- monoclinic Bi$_2$InS$_4$I [C2/m]: BLYP effective mass of electrons 0.37 m_0
- orthorhombic cadmium metavanadate [Amm2]: PBEsol calculated smallest direct gap 1.549 eV
- trigonal Sr$_5$PbTe$_6$ [P-31m]: PET-MAD-S 1.6 (machine-learned potential) polycrystalline shear modulus in the Voigt-Reuss-Hill approximation 21.06 GPa, modulus of elasticity (Hill average) 52.91 GPa, C$_{11}$ 57.44 GPa, C$_{12}$ 24.64 GPa, C$_{13}$ 23.12 GPa, C$_{33}$ 70.04 GPa
- LuNi$_2$ Laves phase, keeping the PuNi$_2$ lattice: r2SCAN electronic density of states near the Fermi level (within about 0.2 eV) 0.638 states/eV per atom, polycrystalline shear modulus in the Voigt-Reuss-Hill approximation 51.54 GPa, modulus of elasticity (Hill average) 135.4 GPa, C$_{11}$ 171.8 GPa, C$_{12}$ 96.00 GPa, C$_{44}$ 63.35 GPa
- ordered In$_{0.75}$Ga$_{0.25}$Te, atomically thin sheet, uniaxial ε = +1.5% along the shortest lattice translation: PBEsol electron affinity 4.13 eV
- NaLaPb2O6 [P4/mmm]: r2SCAN ρ 7.449 g/cc, avg. NN distance r$_{NN}$ 2.274 angstrom, unit-cell parameter a 4.173 angstrom, c-axis lattice parameter 8.607 angstrom, mean bond length between the Pb site and its 6 nearest neighbours 2.137 angstrom
- TiSe2 [R-3m], +2.4% biaxial strain in the (0001) plane, other dimensions held: r2SCAN+rVV10 mean Fermi speed 2.832 10⁵ m/s
- orthorhombic BaCuSO [Pmmm], uniaxial [001] strain of +1.5%: PBEsol calculated VBM–CBM gap 0.00 eV
- tetragonal KAu$_2$P [I-42d], (001) plane strained biaxially by -0.75%: B3LYP calculated VBM–CBM gap 1.84 eV
- monoclinic PbCd$_2$Se$_3$ [P2$_1$/m]: HSE06 calculated smallest direct gap 1.542 eV
- LiNi2 [Imma]: r2SCAN+rVV10 calculated VBM–CBM gap 0.00 eV
- orthorhombic Pt$_2$FePd [Imm2]: LDA (remark: doubtful: it includes the strain energy of another functional's geometry) E$_f$ 0.03 eV per atom
- rhombohedral Na$_2$RuBr$_6$ [R-3]: rev-vdW-DF2 mean atomic volume 27.4 Å³/atom
- tetragonal CoCu$_3$Pt$_4$ [P4/mmm], keeping the CoCu$_3$Al$_4$ lattice: N12 net spin moment 0.34 μB/atom
- BaMgCu [P4/nmm], -1% biaxial strain in the (001) plane: r2SCAN mean atomic volume 30.1 Å³/atom
- thortveitite (scandium disilicate) [C2/m], at p = 7.5 GPa: rigid-ion Morse (force field) mean atomic volume 11.2 Å³/atom [experiment: Sc2Si2O7 (C2/m) at ambient pressure: volume = 11.47 Å³/atom (diffraction)]
- orthorhombic CH$_3$Cl$_3$Sn [Pnma]: r2SCAN+D3(BJ) longest center-to-vertex distance in the C coordination polyhedron 1.086 angstrom
- Ba5YC6 [C2/m], +1.5% uniaxial strain along [010], other dimensions held: PBEsol electronic density of states near the Fermi level (within about 0.4 eV) 1.141 states/eV per atom, E(ε) − E(0) 0.770 meV/atom, uniaxial stress (tension positive) 0.955 GPa
- Ba2SnZr3O9 [P4/mmm]: PBEsol mean atomic volume 14.5 Å³/atom
- orthorhombic ordered Sr$_{0.5}$Ca$_{0.5}$Cu$_2$O$_3$ [Pmm2]: r2SCAN electronic density of states near the Fermi level (within about 0.4 eV) 0.291 states/eV per atom
- hexagonal ScAgZn$_4$ [P6$_3$mc]: PBEsol electronic density of states near the Fermi level (within about 0.4 eV) 0.511 states/eV per atom, polycrystalline shear modulus in the Voigt-Reuss-Hill approximation 22.22 GPa, modulus of elasticity (Hill average) 62.00 GPa, C$_{11}$ 130.1 GPa, C$_{12}$ 108.1 GPa, C$_{13}$ 64.28 GPa
- monoclinic La$_8$Au$_2$Ag [C2/m]: PBEsol mean atomic volume 29.6 Å³/atom
- TiVNbN3 [P3m1]: LDA electronic density of states near the Fermi level (within about 0.2 eV) 0.539 states/eV per atom
- Y2Sc3GaN6 [Pm]: PET-OMAD-S (machine-learned potential) (remark: without LO-TO splitting) top zone-centre optical mode 636 cm-1
- orthorhombic ordered Cd$_{0.75}$Mg$_{0.25}$S$_{0.5}$Te$_{0.5}$ [Pmm2], (100) plane strained biaxially by -0.8%: r2SCAN calculated smallest direct gap 1.248 eV
- rhombohedral ordered Ga$_{0.625}$Al$_{0.375}$As [R3m], R3m-ordered, unlike-pair fraction 25%: SevenNet-l3i5 (machine-learned potential) mean atomic volume 23.8 Å³/atom
- monoclinic Ti$_5$Au [C2/m]: PBEsol mean atomic volume 16.2 Å³/atom
- tetragonal La$_2$ZrO$_2$ [I4/mmm]: r2SCAN mean atomic volume 25.9 Å³/atom
- orthorhombic Al$_4$Ru$_2$CoCu [Amm2]: PBEsol net spin moment 0.02 μB/atom
- monoclinic LiCdInSe$_3$ [Cm], +3% equibiaxial strain in (010), other strain components zero: HSEsol calculated smallest direct gap 1.745 eV, hole eff. mass (directional harmonic avg.) 0.465 m_0
- HgGeTeO6 [P312]: PBEsol mean atomic volume 12.4 Å³/atom
- tetragonal Ba$_6$CaAu [I4/mmm]: PBEsol E$_f$ -0.05 eV per atom